DFT results

crystal	space group	system	functional	result	measured
GaAlSb2	R3m	-	HSE06+D3	calculated smallest valence-to-conduction band separation at the same k-point 1.21 eV; D$_{calc}$ 5.07 g/cm3; formation energy ΔE$_{cp}$ relative to the most competing phases 4 meV per atom	-
Cu$_8$ScIn$_7$Se$_8$S$_8$	C2, #5	(10$\bar{1}$)-oriented surface	r2SCAN	surface energy γ 0.82 J/m2	-
Ti$_6$Ge$_5$	Ibam, #72	-	r2SCAN, at 300 K with vibrations	equilibrium volume at 300 K (r2SCAN + phonons) 16.03 Å³/atom	volume = 16.00 Å³/atom (diffraction)
NiZnGa	I4/mmm, #139	-	r2SCAN+rVV10	D$_{calc}$ 8.13 g/cm3; cohesion energy 3.45 eV/atom; electronic density of states at the Fermi level N(E$_F$) 0.436 per eV per atom	-
full-Heusler Co$_2$FeAl	-	neutral missing Co atom	r2SCAN	change in total cell magnetization due to one vacancy -1.63 Bohr magnetons	-
CaPtGe$_2$	Immm, #71	-	r2SCAN	shear modulus μ 46 GPa; Young's modulus of elasticity 119 GPa	-
ScTaGe	I4/mmm, #139	-	r2SCAN+rVV10	area-weighted mean surface energy from the Wulff construction 1.73 J/m2; Wulff area fraction of the main facet family 39 %; flatness of the equilibrium crystal shape 1.585; elongation of the equilibrium morphology 1; sphericity of the Wulff shape 0.88; energy of formation for a particle 5 nanometres in size -0.382 eV/atom	-
V2ZnC	P63/mmc	-	r2SCAN	D$_{calc}$ 6.31 g/cm3; formation energy ΔE$_{cp}$ relative to the most competing phases 6 meV per atom; cohesion energy 5.04 eV/atom; electronic density of states at the Fermi level N(E$_F$) 0.42 per eV per atom	-
CaYMg$_6$	Amm2, #38	-	r2SCAN	average energy of a set of vacancies 1.17 eV	-
Ag$_2$SnTe$_2$S	Cmc2$_1$, #36	(100)-oriented surface	r2SCAN	surface energy γ 0.11 J/m2	-
Na$_2$PtSe$_2$	Cmc2$_1$, #36	-	optB86b-vdW	net spin moment 0.00 μ_B/atom	-
L12 NdPt$_3$	-	-	PBEsol	bulk modulus 181 GPa	-
Er$_5$Au$_2$Bi	I4/mcm, #140	-	r2SCAN+rVV10	enthalpy of formation -0.82 eV/atom	-
Zn$_2$TeS	P$\bar{4}$m2, #115	-	r2SCAN+rVV10	elongation of the equilibrium morphology 1; flatness of the equilibrium crystal shape 1.04; Wulff area fraction of the main facet family 69 %; area-weighted mean surface energy from the Wulff construction 0.452 J/m2; energy of formation for a particle 5 nanometres in size -0.600 eV/atom; sphericity of the Wulff shape 0.91	-
PrAgAs$_2$	P4/nmm, #129	(102)-oriented surface	r2SCAN	r2SCAN E$_{ads}$(H$_2$, molecular) -0.15 eV	-
Na3Fe3TiO8	P2/m	-	r2SCAN+U	volume per atom 11.3 Å³/atom	-